| compound | symmetry | system | theory | remark | result | observed |
|---|---|---|---|---|---|---|
| δ-AlO(OH) | Pmn21, No. 31 | - | PBE0 | - | calculated minimum direct energy gap 8.63 eV | - |
| orthorhombic LaScO3 | Pnma | on the r2SCAN structure | an optimally tuned hybrid with spin-orbit coupling | - | calculated bandgap energy 6.38 eV | band gap 6.0 eV (onset of optical conductivity) |
| EuCdGeS4 | Ama2, No. 40 | - | HSE06+D3 | - | unit-cell edge length a 10.103 Å; b-axis lattice constant 10.018 Å; unit-cell parameter c 6.389 Å | - |
| La2Hf2O7 pyrochlore | - | - | DFT (PBEsol) | without LO-TO splitting | top zone-centre optical mode 747 cm-1 | highest zone-centre phonon 755 cm⁻¹ (pyrochlore, powder, highest Raman-active mode, F2g, Raman spectroscopy) |
| KFeO2 | Pbca, No. 61 | - | r2SCAN+D3 | - | mean atomic volume 15.2 Å³ per atom | volume 15.55 Å³/atom (diffraction) |
| BaTi5O11 | P21/c, No. 14 | - | revPBE+D3 | - | static relative permittivity 55.9 | static permittivity 42 (ceramic, microwave frequency, sintered at 1120 C) |
| bcc V | - | - | vdW-DF-cx | - | bulk elastic modulus 194 GPa | bulk modulus 158 GPa |
| ZB GaAs | - | - | DFT (LDA) | - | aggregate shear modulus 45.8 GPa; orientation-averaged Young's modulus 114 GPa; polycrystalline Poisson's ratio ν 0.244; elastic stiffness c11 117 GPa; elastic stiffness c12 53.1 GPa; elastic stiffness c13 53.1 GPa | shear modulus 48.8 GPa (zincblende, isotropic polycrystal average), Young's modulus 117 GPa, Poisson's ratio 0.29 (sphalerite), C11 118.77 GPa (zincblende, single crystal, 298 K, adiabatic), C12 53.8 GPa (zinc blende, 300 K) |
| B2 HfRu | Pm-3m | - | DFT (PBEsol) | - | mean atomic volume 16.5 Å³ per atom | volume 16.90 Å³/atom (diffraction) |
| dhcp La | - | - | DFT (r2SCAN) | - | net magnetization 0.00 Bohr magnetons per atom | - |
| RuIn3 | P42/mnm, No. 136 | - | rev-vdW-DF2 | - | unit-cell edge length a 7.041 Å; unit-cell parameter c 7.302 Å | a = 6.995, c = 7.236 Å (powder X-ray diffraction) |
| chalcopyrite ZnGeAs2 | I-42d, No. 122 | - | rVV10 | - | unit-cell edge length a 5.787 Å; unit-cell parameter c 11.447 Å | a = 5.672, c = 11.153 Å (chalcopyrite, 298 K) |
| B2 ScAl | - | - | DFT (r2SCAN) | - | mean atomic volume 19.1 Å³ per atom | - |
| eitelite Na2Mg(CO3)2 | - | - | r2SCANh | - | mean atomic volume 10.3 Å³ per atom | volume 10.52 Å³/atom (diffraction) |
| beta-AgI | P63mc, No. 186 | at the r2SCAN+rVV10 geometry | PBE0 | - | calculated minimum direct energy gap 3.19 eV | band gap 2.8 eV (wurtzite, 300 K) |
| PtSe2 | P-3m1 | - | B3LYP | it relaxed far from the starting structure | unit-cell edge length a 3.757 Å; unit-cell parameter c 9.894 Å | a = 3.724, c = 5.062 Å (trigonal, C6) |